Formula & Symmetry & System & Method & Remark & Result & experiment \\
\hline
NbMo5 & Cmmm, no. 65 & +1% isotropic strain within the (001) plane & PET-MAD-S 1.6 (machine-learned potential) & - & strain energy per atom 3.106 meV/atom; mean biaxial stress (tension positive) 3.058 GPa & - \\
PdNi3 & C2/m, no. 12 & +2.4% axial strain in the [001] direction & MEAM (force field) & - & average volume per atom 12.1 Å³/atom & - \\
cubic perovskite BaTiO3 & - & -3% axial strain in the [111] direction & DFT (PBEsol) & - & unit-cell edge length a 3.951 Å; theoretical density 6.282 g/cm³; mean distance to the closest neighbouring atom 2.133 Å; minimum distance from O to its nearest neighbors 1.976 Å; maximum first-shell bond length around oxygen 1.976 Å; average transverse strain 0.678 % & unstrained BaTiO3 (cubic perovskite, Pm-3m): a = 4.006 Å (ceramic, powder XRD Rietveld); unstrained BaTiO3 (cubic, Pm-3m): density = 6.017 g/cm³ (above 393 K) \\
Fe7Ni & P-6m2, no. 187 & -3% axial strain in the [0001] direction & LAK & - & calculated bandgap 0.00 eV & - \\
Ti2CoAl & P4/mmm, no. 123 & - & PET-OMat-S (machine-learned potential) & - & average volume per atom 14.7 Å³/atom & - \\
V2O5 & I4/mmm, no. 139 & - & SevenNet-l3i5 (machine-learned potential) & - & average volume per atom 16.2 Å³/atom & V2O5 (Pmmn): volume = 12.91 Å³/atom (diffraction) \\
Al6PNAs4 & Pmm2, no. 25 & - & DFT (PBEsol) & - & theoretical density 3.523 g/cm³; mean distance to the closest neighbouring atom 2.245 Å; unit-cell edge length a 3.832 Å; b 11.66 Å; c 5.344 Å & - \\
PbGeZr2O6 & P4/mmm, no. 123 & - & SevenNet-l3i5 (machine-learned potential) & - & average volume per atom 14.6 Å³/atom & - \\
wurtzite ZnO & P63mc & - & r²SCAN+rVV10 & doubtful: it includes the strain energy of another functional's geometry & ΔE_f -1.69 eV/atom & formation enthalpy = -348 kJ/mol (zincite, 298 K) \\
ordered Sc0.25Ga0.25Al0.5N & P4mm, no. 99 & - & DFT (PBE) & - & frequency of the lowest Γ-point optical mode (negative values denote imaginary frequencies) 141.6 cm⁻¹ & - \\
SnGeO4 & P21/c & -1.6% biaxial strain in the (001) plane & DFT (PBEsol) & - & unit-cell edge length a 4.829 Å; b 4.832 Å; c 4.993 Å; theoretical density 7.292 g/cm³; mean distance to the closest neighbouring atom 1.909 Å; minimum distance from Ge to its nearest neighbors 1.844 Å & - \\
Co2Si & P6_3/mmc, no. 194 & - & DFT (PBEsol) & - & average volume per atom 10.3 Å³/atom & Co2Si (Pnma): volume = 10.89 Å³/atom (diffraction) \\
WSe2 & P4_2/mnm, no. 136 & - & r2SCAN meta-GGA & - & near-Fermi-level density of states (DOS, window half-width ≈ 0.2 eV) 0.644 states/eV per atom & - \\
ScInGaAlO6 & R3, no. 146 & +3% isotropic strain within the (0001) plane & MACE-MPA-0 (machine-learned potential) & - & average volume per atom 11.3 Å³/atom & - \\
Mn3Co2Ni & P4/mmm & - & DFT (PBE) & - & theoretical density 7.914 g/cm³; mean distance to the closest neighbouring atom 2.488 Å; unit-cell edge length a 2.883 Å; c 8.617 Å; average distance from the Mn site to the atoms in its nearest-neighbour shell 2.568 Å & - \\
ordered In0.5Ga0.5S & P-3m1, no. 164 & -1.5% isotropic strain within the (0001) plane & HSE06@PBE & - & calculated bandgap 2.13 eV & - \\